According to r2SCAN, monoclinic Ta₃GeSi₅ (space group C2) has a calculated band gap of 0.00 eV.
At the HSE06 level, Ag2GeO3 (space group Pbcm) shows a calculated band gap of 1.63 eV. Measurements on Ag2GeO3 (phase not stated) find a band gap of 1.8 eV.
According to r²SCANh, tetragonal MgBeSn₂P₄ (space group I4̄) has a calculated band gap of 1.98 eV.
At the r²SCAN+rVV10 level, orthorhombic PrC₁₆Br₂ (space group Pmma) (remark: 4f levels left out) shows a calculated band gap of 0.00 eV.
At the G0W0 with spin-orbit coupling level, trigonal Tl₂SnAs₂O₆ (space group P3̄m1) shows a calculated band gap of 4.01 eV.
At the HSE06 level, triclinic NaSi₁₃C₁₂H₉ (space group P1) shows a calculated band gap of 3.40 eV.
At the HSE06 level, cubic Li₂MgTi₃O₈ (space group P2₁3) shows a calculated band gap of 5.07 eV.
According to HSE06, monoclinic LaNbO₄ (space group P2₁/c) has a calculated band gap of 4.91 eV. Measurements on LaNbO4 (C2/c) find an optical gap of 4.35 eV (from a fit that allows for excitons, at an unstated temperature, by diffuse reflectance, on a powder).
According to DD-r²SCANH with spin-orbit coupling, 3R-MoSeS (space group R3m) has a calculated band gap of 1.29 eV. When MoSeS (P3m1) is measured, the optical gap is 1.78 eV (film, 1 layer, 0 K, photoluminescence of the neutral exciton).
According to HSE06, triclinic Sm₄CdZnPd₂O₁₂ (space group P1̄) (remark: 4f levels left out) has a calculated band gap of 2.73 eV.
According to r²SCAN+U, monoclinic Ge₂VO₆ (space group C2/c) has a calculated band gap of 1.14 eV.
According to HSE06, monoclinic CoAl₃O₆ (space group P2) has a calculated band gap of 4.43 eV.